[the Bethe-Salpeter equation (on r2SCAN's bands)] HgF2 in Fm-3m, gap: HSE06: Bethe-Salpeter binding energy E_b of the first singlet exciton = 0.392 eV, singlet–triplet exchange splitting of the lowest exciton = 58.3 meV
[r²SCAN] CoNi in R-3m: largest local moment = 1.93 μ_B, magnetization = 1.39 T, magnitude of the spin polarisation P at the Fermi energy = 71 %, energy gain of the FM state over the most stable alternative spin configuration = 25 meV per magnetic atom [experiment: CoNi (alloy, Fm-3m): ordered moment = 1.8 μB (for Co, neutron diffuse scattering); CoNi (Fm-3m): saturation moment per atom = 1.2 μB (extrapolated to 0 K and infinite field, magnetic induction)]